DFT results

| Compound | Space group | measured | Functional | Atomic volume [Å³ per atom] |
|---|---|---|---|---|
| SmMnCoSi₂ | I4̄m2 | - | r²SCAN | 16.0 |
| CeMoO₃ | R3c | - | r2SCAN+U | 13.4 |
| NaLiGeS3 | Cc | - | r2SCAN+rVV10 | 21.1 |
| Al3MoO6 | R3 | - | r2SCAN+U | 9.4 |
| Cu₂SiSe₃ | Imm2 | - | r²SCAN | 20.7 |
| calcium plumbate (Ca₂PbO₄) | Pbam | volume = 13.73 Å³/atom (diffraction) | GGA-PBE | 14.3 |
| Ba₂Ni₃ | P3̄m1 | - | GGA-PBE | 28.3 |
| barium manganese fluoride (BaMnF₄) | Cmc2₁ | volume = 16.13 Å³/atom (296 K, diffraction) | r2SCAN+rVV10 | 15.5 |
| Lu₂HfO₅ | Cmcm | - | r²SCAN | 14.8 |
| NbVAs | P4/nmm | - | r²SCAN | 15.2 |
| BaCrAsF | P4/nmm | - | r²SCAN | 21.7 |
| M-type lutetium tantalate | - | LuTaO4 (P2/c): volume = 11.92 Å³/atom (diffraction) | r²SCAN | 11.8 |
| gadolinium hexaboride (GdB₆) | Pm3̄m | volume = 9.93 Å³/atom (diffraction) | GGA-PBE | 9.9 |
| KGaRu₂O₆ | C2/m | - | r2SCAN+rVV10 | 14.5 |
| BPSe₃ | P2₁3 | - | r²SCAN | 35.9 |
| ZrTa₃N₂ | P31m | - | r²SCAN | 13.8 |
| GdSbO₄ | I4₁/a | - | r2SCAN+rVV10 | 12.9 |
| TiNbC | P3m1 | - | r²SCAN | 13.6 |
| CdCl2-type cadmium bromide | R3̄m | - | r2SCAN+D4 | 29.3 |
| C₄H₂S₄ | P1 | - | HSE06+D3 | 15.3 |
| magnesium cyanamide (MgCN₂) | I4̄2d | - | r2SCANh | 7.5 |
| ThInSn | I41/amd | - | GGA-PBE | 27.9 |
| Na5InS4 | I222 | - | r²SCAN | 24.9 |
| YMn₂GeC | Cmcm | - | r²SCAN | 15.0 |